Calculations on V2CSi in R-3m with GGA-PBEsol yield a cell length a of 2.871 angstrom, a cell length c of 19.03 angstrom, a D_calc of 5.206 g/cm3, a nearest-neighbor distance averaged over all atoms of 2.158 angstrom, a shortest Si–X distance (X in the first shell) of 2.643 angstrom and a distance from Si to its farthest first-shell neighbor of 2.871 angstrom.

With DFT-LDA, we obtain for monoclinic Pt3PdGeSi3 in Pm (+1% uniaxial deformation along [100]) a cell length a of 5.626 angstrom, a lattice constant b of 3.560 angstrom, a cell length c of 5.955 angstrom, a D_calc of 11.81 g/cm3, a nearest-neighbor distance averaged over all atoms of 2.426 angstrom and a shortest Pt–X distance (X in the first shell) of 2.402 angstrom.

Calculations on AlN in P63/mmc (at 1.5 GPa) with r2SCAN+rVV10 yield a cell length a of 3.097 angstrom, a cell length c of 6.962 angstrom, a D_calc of 2.354 g/cm3, a nearest-neighbor distance averaged over all atoms of 1.788 angstrom and an avg. NN distance at the Al site (3 neighbors) of 1.788 angstrom. In the lab, AlN (cph, P63mc) at ambient pressure shows a density of 3.27 g/cm³ (from lattice parameter). In the lab, AlN (graphite-like (g-AlN), P63/mmc) shows a = 3.08 Å (film, few-monolayer epitaxial layer on nitrided Si(111)).

With GGA-PBEsol, we obtain for orthorhombic Fe3NiO4 in Pmmm (-1% isotropic strain within the (001) plane) a cell length a of 2.975 angstrom, a lattice constant b of 4.187 angstrom, a cell length c of 6.045 angstrom, a D_calc of 6.400 g/cm3, a nearest-neighbor distance averaged over all atoms of 2.094 angstrom and a shortest O–X distance (X in the first shell) of 2.094 angstrom.

Calculations on orthorhombic ordered ZnS0.25Se0.5Te0.25 in Pmm2 (+1% uniaxial deformation along [100]) with GGA-PBEsol yield a cell length a of 4.061 angstrom, a lattice constant b of 4.020 angstrom, a cell length c of 11.21 angstrom, a D_calc of 5.257 g/cm3, a nearest-neighbor distance averaged over all atoms of 2.434 angstrom and a shortest Zn–X distance (X in the first shell) of 2.367 angstrom.

With GGA-PBE, we obtain for cubic HoCoGa3 in Pm-3m a cell length a of 6.306 angstrom.

With DFT-LDA, we obtain for tetragonal SrNbO2S in P4/mmm a cell length a of 4.010 angstrom, a cell length c of 4.860 angstrom, a D_calc of 5.198 g/cm3 and a nearest-neighbor distance averaged over all atoms of 2.256 angstrom.

Calculations on Zn6SeTe5 in P3m1 with GGA-PBEsol yield a cell length a of 4.233 angstrom, a cell length c of 20.88 angstrom, a D_calc of 5.683 g/cm3 and a nearest-neighbor distance averaged over all atoms of 2.578 angstrom.

Calculations on hexagonal MnFeAs in P-62m with GGA-PBE yield a cell length a of 6.385 angstrom, a cell length c of 3.342 angstrom, a D_calc of 7.840 g/cm3, a nearest-neighbor distance averaged over all atoms of 2.432 angstrom, a shortest As–X distance (X in the first shell) of 2.358 angstrom and a distance from As to its farthest first-shell neighbor of 2.568 angstrom. In experiments on it, a = 6.263, c = 3.544 Å (diffraction).

With GGA-PBEsol, we obtain for monoclinic GeSi2N4 in Pm (-0.5% isotropic strain within the (100) plane) a cell length a of 7.779 angstrom, a lattice constant b of 2.962 angstrom, a cell length c of 7.755 angstrom, a D_calc of 3.942 g/cm3, a nearest-neighbor distance averaged over all atoms of 1.752 angstrom and a shortest Si–X distance (X in the first shell) of 1.727 angstrom.

With GGA-PBE, we obtain for In2AlPAs2 in Cm a cell length a of 13.92 angstrom, a lattice constant b of 4.208 angstrom, a cell length c of 5.959 angstrom, a D_calc of 4.598 g/cm3, a nearest-neighbor distance averaged over all atoms of 2.486 angstrom and a conventional unit cell angle β of 115.2 degrees.

Calculations on Na2LiCrF6 in Fm-3m with PBE+U yield a cell length a of 7.841 angstrom.